Simulation summary

perturbation theory (r2SCAN+U) run on Ba2SrNi3O9 [R-3c, rhombohedral], temperature: 600, bands: hse06, carriers: electrons, doping: 19 finished: electronic permittivity, as AMSET was given it = 8.4
r²SCAN run on Pd4AuO5 [P42/m, tetragonal] finished: energy of formation = -0.45 eV per atom
HSE run on TmAgTe2 [P3m1, trigonal] (remark: 4f levels left out) finished: theoretical least direct gap = 2.54 eV, theoretical band gap with spin-orbit coupling = 1.44 eV
HSE run on SnGe5O12 [P-31m, trigonal] finished: theoretical band gap = 3.31 eV
r²SCAN run on tantalum carbide (TaC) [R-3m, rhombohedral] finished: shear modulus = 223 GPa, Young's modulus = 548 GPa [experiment: TaC (Fm-3m): shear modulus = 221 GPa, Young's modulus = 560 GPa]
Meep, on r2SCAN with the gap of HSE06 run on ThPdSn [F-43m] finished: wire-grid extinction ratio at 365 nm = 30.6 dB, wire-grid transmittance at 365 nm = 65 %
r²SCAN run on La3CuAs2Te2 [Fdd2, orthorhombic] finished: net moment = 0.00 μB per atom
Boltzmann equation in PET-MAD, on a structure that the potential relaxed and DFT didn't run on LaScSi2O4N2 [C2/c, monoclinic], temperature: 300 finished: mean lattice thermal conductivity at 300 K by the Boltzmann equation in a learned potential = 7.04 W/(m K), lattice thermal conductivity in its best direction at 300 K by the Boltzmann equation in a learned potential = 8.74 W/(m K), lattice thermal conductivity in its worst direction at 300 K by the Boltzmann equation in a learned potential = 6.08 W/(m K), ratio of the best direction's lattice thermal conductivity to the worst's at 300 K by the Boltzmann equation in a learned potential = 1.44, mean lattice thermal conductivity with one isotope of each element at 300 K by the Boltzmann equation in a learned potential = 7.05 W/(m K), mean width of the phonons, as a share of their frequency, at 300 K by the Boltzmann equation in a learned potential = 1.35 %
r2SCAN+rVV10 run on Nb5MoSnTe [Pmm2, orthorhombic] finished: volume = 17.9 Å³ per atom
r2SCAN+rVV10 run on CdSi7P2 [I-4m2, tetragonal] finished: bulk modulus = 92 GPa
GGA-PBEsol run on Fe2Co3Al [I4/mmm] finished: phonon-limited resistivity at 300 K along the best direction = 5.36 μΩ cm, mean spin polarisation of a current that phonons alone scatter = 91 %, size of the mean spin polarisation of a current that phonons alone scatter = 91 %, largest spin polarisation along any direction of a current that phonons alone scatter = 98 %
Boltzmann equation in r2SCAN+rVV10 run on TlSe-type thallium indium disulfide, temperature: 300 finished: mean lattice thermal conductivity at 300 K by the Boltzmann equation in r2SCAN = 0.98 W/(m K), lattice thermal conductivity in its worst direction at 300 K by the Boltzmann equation in r2SCAN = 0.40 W/(m K), ratio of the best direction's lattice thermal conductivity to the worst's at 300 K by the Boltzmann equation in r2SCAN = 5.35, mean width of the phonons, as a share of their frequency, at 300 K by the Boltzmann equation in r2SCAN = 7.60 %, share of the lattice thermal conductivity that is tunnelling between modes at 300 K by the Boltzmann equation in r2SCAN = 12.58 %
GGA-PBEsol run on SrPtAg4 [P-6m2, hexagonal] finished: bulk modulus = 96 GPa
r²SCAN run on silica (SiO2) [Pm, monoclinic] finished: energy of formation = -3.01 eV per atom [experiment: SiO2 (phase not stated): formation enthalpy = -217.7 kcal/mol, or -3.147 eV/atom (298 K, crystalline)]
r2SCAN+rVV10 run on MgSc6S8 [Fm-3m] finished: energy of formation = -2.15 eV per atom
r2SCAN+U run on UWO6 [R-3] finished: bulk modulus = 34 GPa
r²SCAN run on Gd2Mn2Ni5Cu3 [Cmcm], (112) surface finished: surface energy = 1.81 J/m²
r2SCAN+rVV10 run on TlAgBi2Se4 [R-3m, rhombohedral], (01-18)-oriented surface finished: surface energy = 0.43 J/m²
G0W0 from r2SCAN, before the exciton run on K2NaAlH2F4 [I4/mmm, tetragonal] finished: theoretical band gap by G0W0, before the exciton = 9.97 eV
GGA-PBEsol run on Ac2Ag3Al5 [P4mm, tetragonal] finished: bulk modulus = 80 GPa
r²SCAN run on Co3Sn4Ge3 [Im-3m, cubic] (remark: the magnetic order is undecided) finished: largest atomic moment = 0.26 μB, magnetisation = 0.00 T, size of the spin polarisation at Fermi level = 0.00 %, lead of parallel spins over the best other order = 0.0 meV per magnetic atom
r2SCANh run on Zn10Si9As12P4Te4 [I-4, tetragonal] finished: energy of formation = -0.32 eV per atom
r2SCANh run on Ba2HfTa2O6(BO3)2 [R-3, rhombohedral] finished: volume = 14.0 Å³ per atom
HSE run on calcium orthovanadate (Ca3V2O8) [C2/c, monoclinic] finished: theoretical least direct gap = 5.25 eV, density = 3.52 g/cm³, energy above competing phases = -1 meV/atom [experiment: Ca3V2O8 (II, trigonal, R3c): density = 3.177 g/cm³ (X-ray); Ca3V2O8 (R3c): band gap = 3.55 eV (powder, UV-vis diffuse reflectance)]